According to DD-RSH-CAM, Al₂Ga₂PAs₃ (No. 25) has a computed VBM–CBM gap of 2.00 eV. According to HISS, Sn₄MgS₅ (No. 166) (in the Pb₄MgS₅ lattice) (remark: doubtful) has a computed VBM–CBM gap of 0.31 eV. Measurements on GaAlO3 (alloy, R-3c) find a band gap of 6.45 eV (film, XPS energy-loss onset). At the WC level, GaAlO₃ (No. 8) shows a computed VBM–CBM gap of 3.23 eV. According to DSH, Mg₂Cd₂HgSeTe₄ (No. 8) ((010) in-plane biaxial strain of -2%) has a computed VBM–CBM gap of 1.96 eV. According to AM05, Pd₅InP (No. 123) (in the Ni₅InP lattice) has a computed VBM–CBM gap of 0.00 eV. When Si0.5Ge0.5 (alloy, amorphous) is measured, the optical gap is 1.43 eV (film, hydrogenated a-Si,Ge:H, about 50 at.% Ge, magnetron sputtered, Tauc plot). According to HSE12s, SiGe (No. 115) (+3% [100] uniaxial strain) has a computed VBM–CBM gap of 0.66 eV. At the r2SCAN meta-GGA level, CdAl₂O₄ (No. 62) shows a computed VBM–CBM gap of 3.45 eV. According to rev-vdW-DF2, Lu₃ScZn₂In₂ (No. 107) has a computed VBM–CBM gap of 0.00 eV. According to HSE03, Ni5SiAs (P4/mmm) (-0.5% uniaxial strain along [001]) has a computed VBM–CBM gap of 0.00 eV. At the HSE06 hybrid DFT level, MgLa₂SnO₆ (No. 148) shows a computed VBM–CBM gap of 6.04 eV. At the r2SCAN meta-GGA level, MoAsP (No. 12) shows a computed VBM–CBM gap of 0.00 eV. According to HSE06 hybrid DFT, InAlGa₂P₃As (No. 6) has a computed VBM–CBM gap of 1.91 eV. When BeO (P63mc) is measured, the band gap is 10.59 eV (ground-state structure, not zinc-blende). According to HSE06 hybrid DFT, BeO (No. 136) has a computed VBM–CBM gap of 9.05 eV. At the r²SCANh+SOC level, FrBiF₆ (No. 148) shows a computed VBM–CBM gap of 4.58 eV. According to PBEsol+D3, AgCu₂PS₄ (No. 31) ((001) in-plane biaxial strain of -0.8%) has a computed VBM–CBM gap of 1.38 eV. According to HSE06 hybrid DFT, BaSrCuAs₂ (No. 36) has a computed VBM–CBM gap of 0.00 eV. At the DFT-LDA level, antifluorite Li₂Te shows a computed VBM–CBM gap of 2.34 eV. At the r²SCAN+D3(BJ) level, CsKNaSb (No. 164) shows a computed VBM–CBM gap of 0.84 eV. According to r2SCAN meta-GGA, Ag₂ZnGa (No. 65) has a computed VBM–CBM gap of 0.00 eV. According to PBE0, InGaAl2N4 (R3m) (-3.6% biaxial strain in the (0001) plane, other dimensions held) has a computed VBM–CBM gap of 2.87 eV. According to DFT (PBEsol), AgAlIn2 (Amm2) has a computed VBM–CBM gap of 0.00 eV. Measurements on PtTe (R-3m) find a band gap of 0 eV (a metal, no gap). At the r²SCAN+rVV10 level, PtTe (R-3m) shows a computed VBM–CBM gap of 0.00 eV. At the RS-DDH level, BiSbTe₂Br₂ (No. 6) (in the BiSbTe₂I₂ lattice) shows a computed VBM–CBM gap of 1.71 eV. According to DFT-LDA, LiScAlBiO₆ (No. 146) (uniaxial [11̄00] strain of +3%, laterally clamped) has a computed VBM–CBM gap of 1.23 eV.